Compound & Space group & Case & Functional & Remark & Calculated VBM–CBM gap [eV] & measured \\
\hline
Pt5S3Se5Te2 & P3m1 & at 6 GPa & HSE06+D3(BJ) & - & 0.00 & - \\
rhombohedral MgZn$_4$S$_4$Se & R3m & - & HSE & - & 2.93 & - \\
BaAgSi2P3 & P21/m & on the lattice of BaCuSi2P3 & HSEsol & - & 1.35 & - \\
orthorhombic Cs$_2$Li$_4$PSb & Pmm2 & - & r²SCAN & - & 1.04 & - \\
tetragonal CaPdAu$_6$ & I4/mmm & - & LDA & - & 0.00 & - \\
tetragonal Pt$_3$RhCu$_2$Al$_6$ & I4mm & under biaxial strain of +1% in the (001) plane & N12 & - & 0.00 & - \\
orthorhombic BiSbIn$_2$O$_6$ & Pmn2$_1$ & uniaxial [001] strain of +2%, laterally clamped & HSE & - & 3.05 & - \\
monoclinic Ta$_6$C$_5$ & C2/m & under biaxial strain of +1% in the (001) plane & r²SCAN+SOC & - & 0.00 & - \\
trigonal Y$_3$PBi$_2$ & P-3m1 & - & LDA & - & 0.00 & - \\
K2RbTeH & P4/mmm & - & HSE & - & 3.54 & - \\
AgCuHgGeS4 & I-4 & - & B3PW91 & - & 1.38 & - \\
Fe2AlB2 & Cmmm & - & GGA-PBEsol & doubtful: it relaxed to a cell whose proportions differ from the given one's by over 8% & 0.00 & band gap 0 eV (metallic, no gap) \\
Ta5Ru3 & P4/mmm & - & HSE & - & 0.00 & - \\
SnGe & P3m1 & - & HISS & - & 0.42 & - \\
monoclinic Zr$_3$SeS$_2$H$_3$Cl$_3$ & Cm & - & HSE06+D3(BJ) & - & 2.86 & - \\
stibnite Sb$_2$S$_3$ & - & - & r²SCANh & - & 1.93 & band gap 1.7 eV (0 K) \\
delafossite PdCoO$_2$ & - & +0.5% strain applied along the [0001] axis & HSE & - & 0.00 & unstrained PdCoO2 (delafossite, R-3m): band gap 0 eV (metallic, no gap) \\
rhombohedral YInS$_2$ & R-3m & - & HSE & - & 1.54 & - \\
tetragonal Mg$_2$SnSe$_4$ & I-42m & cell parameters taken from Mg$_2$GeSe$_4$ & r²SCAN & - & 2.19 & - \\
4H-ZnS & - & strained +2.25% in shear between [1-100] and [11-20] & vdW-DF3-opt1 & - & 1.98 & unstrained ZnS (4H, P63mc): band gap 3.85 eV \\
orthorhombic GaAl$_4$N$_5$ & Immm & pressurized to 6 GPa & r²SCAN & - & 3.97 & - \\
chalcopyrite AgAlSe$_2$ & I-42d & - & LDA & - & 1.01 & band gap 2.55 eV \\
monoclinic In$_2$AlP$_2$As & Cm & - & HSE & - & 1.70 & - \\
rhombohedral Ga$_4$C$_3$ & R-3m & - & r²SCAN+D3(BJ)-ATM & - & 0.55 & - \\